Calculated properties

According to GGA-PBEsol, BaSr3 [Fm-3m, no. 225] has a volume of 53.0 Å³/atom.

At the GGA-PBE level, Ba2TiVO6 [P4/mmm, no. 123] shows a volume of 12.7 Å³/atom.

At the EAM (force field) level, Ag2Au [C2/c] shows a volume of 16.8 Å³/atom.

According to PET-MAD-S 1.6 (machine-learned potential), SrCaBr4 [R-3m, no. 166] has a volume of 31.9 Å³/atom.

According to GGA-PBEsol, InGaAl2SbAs3 [Pm, no. 6] has a volume of 25.6 Å³/atom.

At the SevenNet-l3i5 (machine-learned potential) level, tistarite (dititanium trioxide) shows a volume of 10.6 Å³/atom. As measured, Ti2O3 (R-3c) has a volume of 10.53 Å³/atom (diffraction).

According to rigid-ion Morse (force field), wurtzite magnesium monoxide has a volume of 12.1 Å³/atom. In experiments on MgO (Fm-3m), the volume is 9.44 Å³/atom (diffraction).

At the GGA-PBE level, KCo2In9 [P6/mmm, no. 191] shows a volume of 24.4 Å³/atom. As measured, KCo2In9 (P6/mmm) has a volume of 23.63 Å³/atom (293 K, diffraction).

At the rev-vdW-DF2 level, cerium tritelluride [Cmcm, no. 63] shows a volume of 30.8 Å³/atom. As measured, CeTe3 (Ama2) has a volume of 31.13 Å³/atom (diffraction).

According to GGA-PBEsol, Al2In2AsSb3 [Amm2, no. 38] has a volume of 30.1 Å³/atom.

According to MACE-MPA-0 (machine-learned potential), MoCr2Ge6 [C222, no. 21] has a volume of 15.1 Å³/atom.

At the GGA-PBEsol level, zincblende cadmium monoxide shows a volume of 16.3 Å³/atom. As measured, CdO (Fm-3m) has a volume of 12.95 Å³/atom (diffraction).

At the GGA-PBEsol level, SrSnS3 [Pnma] shows a volume of 22.1 Å³/atom.

At the LDA level, CoNiAsP [Pmm2, no. 25] shows a volume of 12.4 Å³/atom.

At the GGA-PBE level, Zn3SSe2 [P3m1] shows a volume of 22.4 Å³/atom.

At the r²SCAN level, ZrSSe [Imma, no. 74] shows a volume of 25.2 Å³/atom.